Simulation summary

Formula & Space group & System & Functional & Remark & Result & experiment \\
\hline
ordered SrZr0.5Hf0.5O3 & #87 & - & MACE-MPA-0+D3(BJ) (machine-learned potential) & - & volume 13.9 Å^3/atom & - \\
MnSi & #198 & on the lattice of RhSi & DFT-PBE & - & average nearest-neighbor distance ⟨dNN⟩ 2.385 angstrom; average Mn-site bond length (7 nearest neighbors) 2.533 angstrom & - \\
Cu & - & -0.8% uniaxial strain along [110] & DFT (r2SCAN) & - & volume 11.5 Å^3/atom & unstrained Cu (Fm-3m): volume = 11.81 Å³/atom (diffraction) \\
ordered ZnSe0.5Te0.5 & #156 & - & DFT-PBE & without LO-TO splitting & maximum zone-center phonon frequency (no LO-TO splitting) 199 1/cm & - \\
SnH & P42/mmc & - & DFT-PBEsol & - & density 6.295 g/cc; average nearest-neighbor distance ⟨dNN⟩ 2.128 angstrom; a-axis lattice constant 3.935 angstrom; c-axis length 4.079 angstrom; average Sn-site bond length (4 nearest neighbors) 2.216 angstrom & - \\
ordered CoNiGe0.5Si1.5 & #6 & +2.4% biaxial strain in the (001) plane & DFT-PBE & - & a-axis lattice constant 5.397 angstrom; length of lattice vector b 3.294 angstrom; c-axis length 5.722 angstrom; density 6.402 g/cc; average nearest-neighbor distance ⟨dNN⟩ 2.313 angstrom; minimum distance from Si to its nearest neighbors 2.286 angstrom & - \\
ordered Hf0.5Zr0.5O2 & #4 & - & DFT-PBE & doubtful: it includes the strain energy of another functional's geometry & formation energy from the elements -3.51 eV per atom & - \\
ordered Zr0.5Ti0.5SiO4 & #150 & P321 order with 100% unlike pairs & DFT (r2SCAN) & - & density 2.310 g/cc; average nearest-neighbor distance ⟨dNN⟩ 1.706 angstrom; a-axis lattice constant 5.291 angstrom; c-axis length 19.17 angstrom & - \\
MoTe2 & - & two-dimensional structure & DFT-PBEsol & - & computed smallest direct gap 1.206 eV & - \\
MnPtSb & #131 & - & revTPSS & - & magnetic moment 1.51 μ_B/atom & MnPtSb (C1b, F-43m): saturation moment per atom = 1.38 μB \\
Li2Se & #225 & at 4 GPa & PET-OMat-S+D3(BJ) (machine-learned potential) & - & volume 15.3 Å^3/atom & Li2Se (Fm-3m) at ambient pressure: volume = 18.05 Å³/atom (diffraction) \\
ordered Mo0.25W0.75S2 & #44 & -3% biaxial strain in the (010) plane & GFN1-xTB (tight binding) & - & volume 16.3 Å^3/atom & - \\